trirutile-type MgTa2O6 by DFT-r2SCAN -> calculated minimum direct energy gap 3.44 eV [measured: band gap 4.28 eV (absorption edge in optical transmission)]
Ti5Hg2C3 (R-3m) by DFT-PBEsol -> shear modulus 88 GPa, elastic modulus 223 GPa
Ca2Au3 (Immm), (011) surface by DFT-r2SCAN -> E_vac − EF 3.50 eV
MgNiMn3O8 (P63mc) by r2SCAN+U -> density 4.74 g/cm3, energy relative to the most stable decomposition products 24 meV atom⁻¹
Zn4O(AsO4)2 (P21/c) by r2SCAN+rVV10 -> density 5.22 g/cm3, energy relative to the most stable decomposition products 2 meV atom⁻¹, cohesive energy (E_coh) 4.15 eV/atom
Ca8Pt7VF48 (R-3) by r2SCAN0 (remark: the magnetic order is undecided) -> magnetization M 0.02 μB per atom
Tb5CoBi2 (Pnma) by DFT-r2SCAN -> formation energy -0.65 eV/atom
V5Si3 (I4/mcm) by DFT-PBEsol -> magnetization M 0.00 μB per atom
LiMn3O6(010) surface (Cm) by DFT-r2SCAN -> γ_surf 1.82 J/m2
Rb16Fe15PtF48 (Fmmm) by r2SCAN+U -> magnetization M 0.03 μB per atom
CaMnFeGe2 (I-4m2), (103) surface by DFT-r2SCAN -> γ_surf 0.99 J/m2
MnSn2I6 (P-31m) by r2SCAN+U+rVV10 -> shear modulus 8 GPa, elastic modulus 20 GPa
NiMn31N32 (I4/mmm) by DFT-r2SCAN -> shear modulus 129 GPa, elastic modulus 321 GPa
ZrVP (Pnma) by r2SCAN+rVV10 -> calculated band-gap energy 0.00 eV
AgAlSeS (Cc) by r2SCAN+rVV10 -> density 4.53 g/cm3, energy relative to the most stable decomposition products 3 meV atom⁻¹, cohesive energy (E_coh) 3.98 eV/atom
Sc3TlB(110) surface (Pm-3m) by DFT-r2SCAN -> γ_surf 1.54 J/m2
clinopyroxene ZnSiO3 by DFT-HSE06 -> calculated minimum direct energy gap 5.70 eV
HfCo2B2(001) surface (I4/mmm), no spin by DFT-r2SCAN -> γ_surf 2.91 J/m2
SrNdCoO4(110) surface (I4mm) by band alignment (HSE06, as a correction to r2SCAN) (remark: about 0.6 eV more on a face of like energy; 4f levels left out) -> HSE06 conduction band offset relative to InP 0.48 eV
Zr2Mn3Ir (R-3m), (11-23) surface by DFT-r2SCAN -> γ_surf 2.09 J/m2
BiFeO (P2/c) by r2SCAN+rVV10 -> magnetization M 0.00 μB per atom
CsUSbO6 (Imma) by DFT-r2SCAN -> density 6.26 g/cm3, energy relative to the most stable decomposition products -37 meV atom⁻¹, cohesive energy (E_coh) 5.35 eV/atom
Mg2SiSe4 (I-4) by DFT-r2SCAN -> volume per atom 25.6 Å³/atom
Zr3Ru (I-42m) by DFT-r2SCAN -> magnetization M 0.00 μB per atom